[DFT (PBEsol)] SnGeO4, sheet, +1.6% uniaxial strain along a shortest lattice vector, other dimensions held: EA = 5.56 eV
[DFT (PBEsol)] F4 Na1 Sc1 [R-3m, no. 166], under uniaxial strain of +2.4% in the [0001] direction: calculated lowest direct bandgap = 6.241 eV
[DFT (r2SCAN)] Al2 Ni1 Rh1 [P4/mmm, no. 123], under uniaxial strain of -1.2% in the [001] direction: N(E) within ~0.2 eV of EF = 0.433 states/eV per atom, average band velocity magnitude at EF = 4.459 10⁵ m/s
[HSE06@PBE] Al2 In1 P3 [Pmm2, no. 25]: calculated VBM–CBM gap = 2.23 eV
[DFT (PBEsol)] In1 Sb1 Te3 [Cm, no. 8], at 1 gigapascals: volume per atom = 34.2 Å³ per atom
[PET-OMat-S (machine-learned potential)] Ag1 As1 Hg1 S3 [Cc, no. 9], (001) biaxial strain, ε = -1%: volume per atom = 23.4 Å³ per atom [measured: unstrained Ag1 As1 Hg1 S3 (Cc): volume 21.86 Å³/atom (diffraction)]
[hybrid DFT (HSE06)] MgHgS2 [P-4m2]: calculated lowest direct bandgap = 2.163 eV
[DFT (PBEsol)] Hf3S4Se2, sheet, +1.5% biaxial strain in its plane: ionization energy = 6.07 eV
[PET-OMAD-S (machine-learned potential)] Au1 Ca6 Ga1 [C2/m, no. 12]: volume per atom = 31.7 Å³ per atom
[DFT (r2SCAN)] As1 Ga2 In2 Sb3 [Pm, no. 6]: ΔHf = -0.26 eV/atom
[DFT (r2SCAN)] Hf3 Mo3 Sn2 [R32, no. 155], (11-20) biaxial strain, ε = +1.2%: volume per atom = 19.0 Å³ per atom
[rSCAN] Nb1 O4 Ti1 [I-4m2, no. 119]: N(E) within ~0.2 eV of EF = 0.446 states/eV per atom, spin polarization around the Fermi energy = 73.05 %, maximum atom-resolved spin moment = 0.451 Bohr magnetons
[DFT (PBE)] S2 Sn1, two-dimensional crystal: EA = 5.24 eV
[GFN1-xTB (tight binding)] Mo2 Pt1 S8 Ti1 [P3m1, no. 156], (0001) biaxial strain, ε = -2% (remark: doubtful: it relaxed to a cell whose proportions differ from the given one's by over 8%): volume per atom = 16.8 Å³ per atom
[r²SCAN+D3(BJ)] GeSi4C5 [I-4m2], +2.4% uniaxial strain along [110]: strain energy Es = 6.507 meV/atom, uniaxial stress (+ tensile, − compressive) = 8.397 GPa
[DFT (PBEsol)] In2GaSc3N6 [Cm]: average electron effective mass = 0.28 m_e